| crystal | space group | case | method | result | expt. |
|---|---|---|---|---|---|
| (110) tetragonal Pb₂SSe surface | P4/nmm, No. 129 | 12.3 Å slab | GGA-PBEsol | calculated energy gap 1.09 eV | bulk PbS0.5Se0.5 (alloy, Fm-3m): band gap = 0.33 eV (300 K) |
| PdCuGaO4 | Imma | Co substituting for Pd, 1 in 4 | GGA-PBEsol | substitutional energy -1.50 eV | - |
| hexagonal Pt₂Sn₃ | P6₃/mmc, No. 194 | - | r²SCAN | a-axis length 4.368 Å; c 13.07 Å | a = 4.334, c = 12.96 Å (hexagonal, X-ray diffraction) |
| monoclinic GeSiO₄ | Pc, No. 7 | neutral O vacancy (VO) (site 4 of 4), 24-atom supercell | r²SCAN | average outward relaxation of the first-neighbor shell around the defect -0.267 Å; maximum host-atom displacement Δr_max 0.517 Å | - |
| orthorhombic Hf₆Co₄Si₃Ge₃ | Amm2, No. 38 | - | HSE | ΔH_f -0.64 eV/atom | - |
| Ga2Al3AsSb4 | Cm | - | r²SCAN+D3(BJ)-ATM | directionally averaged hole effective mass (harmonic mean) 0.162 mₑ | - |
| orthorhombic Hf₃AlN | Cmcm, No. 63 | - | HISS | density of states N(E) averaged over approximately E_F ± 0.4 eV 0.368 states/eV per atom | - |
| V4In2CN | P-3m1 | - | MACE-MPA-0 (machine-learned potential) | volume per atom 13.2 Å³ per atom | - |